DFT results

1. InCo$_{7}$O$_{12}$ (space group Im$\bar{3}$): PBE+U computed k-mesh bandgap (can be wider than the actual bandgap, values under 0.1 eV given as 0) 0.69 eV
2. MnNiCl$_{4}$ (space group Cmmm), strained +0.75% in shear between [001] and [010]: PBE largest atomic spin magnetic moment 4.178 μB, strain energy 0.085 meV/atom, τ 0.172 GPa
3. PbFCl-type zirconium oxide sulfide, [110] axis strained uniaxially by -3%: PBE cell volume per atom 13.7 Å3/atom [experiment: unstrained ZrOS (P213): volume = 15.40 Å³/atom (diffraction)]
4. Bi3Se4 (space group R-3m), -0.8% uniaxial strain along [1-100]: PBE+D3(BJ) density of states N(E) averaged over approximately E$_{F}$ ± 0.2 eV 0.393 states/eV per atom, uniaxial tensile stress (negative in compression) 0.185 GPa
5. PbMgS$_{2}$ (space group I4/mcm): HSE06 computed direct band gap 0.455 eV
6. NiCu2Al (space group P2/m), +2.4% biaxial strain in the (010) plane: optB88-vdW cell volume per atom 12.4 Å3/atom
7. BaCaNb$_{2}$O$_{6}$ (space group P4/mmm): MACE-MPA-0 (machine-learned potential) elastic tensor component C$_{44}$ 38.68 GPa, ν (Hill average) 0.334, longitudinal sound speed in the polycrystalline material 6.763 km s⁻¹, aggregate shear-wave velocity V$_{S}$ 3.376 km s⁻¹, Debye temperature derived from elastic moduli 471.2 K
8. Pd$_{3}$Nb$_{2}$Se$_{8}$ (space group Pbam), under 3 GPa pressure: PBE electron effective mass m* 0.50 mₑ
9. LaVSe$_{4}$ (space group P2/m): LDA net magnetic moment μ 0.25 μB/atom
10. WMoS$_{4}$, nanosheet, +1% in-plane biaxial strain: HSE06 VBM depth below vacuum 6.23 eV
11. Si$_{2}$GeN$_{4}$ (space group P2$_{1}$/m): GFN1-xTB (tight binding) hole eff. mass (directional harmonic avg.) 2.068 mₑ
12. InAl$_{2}$N$_{3}$ (space group P3m1), [1$\bar{1}$00] axis strained uniaxially by -1%: HSE06@PBE computed E$_{gap}$ 1.59 eV
13. RhCu$_{3}$ (space group Cmmm): PBE cell volume per atom 12.6 Å3/atom
14. CrNiSe$_{2}$ (space group P$\bar{3}$m1), +1.6% strain along the [1$\bar{1}$00] axis, no transverse cell relaxation: PBEsol average nearest-neighbor distance 2.495 angstrom, minimum first-shell distance around Se 2.485 angstrom, longest Se–X distance (X = first-shell neighbor) 2.538 angstrom
15. Ti2MoGeSi5 (space group Cm): PBE density of states N(E) averaged over approximately E$_{F}$ ± 0.2 eV 0.443 states/eV per atom
16. Al$_{3}$Cu$_{5}$ (space group P2/m): PBE cell volume per atom 12.9 Å3/atom